Simulation summary

| Crystal | Space group | Case | expt. | Method | Average volume per atom [Å³/atom] |
|---|---|---|---|---|---|
| AgNbO3 | Cmcm | - | AgNbO3 (Pbcm): volume = 12.15 Å³/atom (292 K, diffraction) | r²SCAN+rVV10 | 12.0 |
| ScZr3N | Pm-3m | - | - | PBEsol | 18.4 |
| Cu2SnSe2S | Cmc21 | - | - | HSE06+D3 | 21.4 |
| SrPd4Pb2 | I4/mcm | - | - | r²SCAN | 21.3 |
| sulvanite-type Cu3VTe4 | P-43m | - | - | r²SCAN | 25.7 |
| Sm3TaO7 | C2221 | - | - | r²SCAN | 14.1 |
| Ho(OH)2Br | P21/m | - | - | HSE06+D3 | 12.1 |
| Zr2Te | Pnma | - | - | r²SCAN | 23.0 |
| CaNi4C | P6/mmm | - | - | r²SCAN | 12.0 |
| Ba3Zr2O7 | I4/mmm | - | - | r²SCAN | 16.1 |
| YMgPd | P-62m | - | - | r²SCAN | 21.7 |
| Nd4N2S3 | C2/m | - | - | r²SCAN | 23.9 |
| ordered Sr5.75Ca0.25HfO8 | Cmmm | - | - | r²SCAN0 | 17.0 |
| Ti26In26N13Cl | R3 | no spin | - | r²SCAN | 16.6 |
| Ba2Ag7 | R-3m | - | - | r²SCAN | 23.8 |
| defect chalcopyrite CdGa2Te4 | I-4 | - | volume = 31.32 Å³/atom (diffraction) | r²SCANh | 32.7 |
| YPdAu2 | Pmmn | - | - | LDA | 17.7 |
| KInSe2 | I-42d | - | KInSe2 (C2/c): volume = 31.17 Å³/atom (diffraction) | r²SCAN+rVV10 | 31.5 |
| Ag16Sn7TaTe16Se8 | Pm | - | - | r²SCAN+rVV10 | 30.9 |
| Zn15BeTi16O48 | R3 | - | - | r²SCANh | 10.1 |
| Ba7SrAs16S32 | P1 | - | - | HSEsol | 26.2 |
| HfCuGeAs | P4/nmm | - | - | r²SCAN | 16.4 |
| CaMo5O8 | P21/c | - | - | HSE06 | 11.3 |
| KCuHfS3 | Cmcm | - | - | r²SCAN | 21.3 |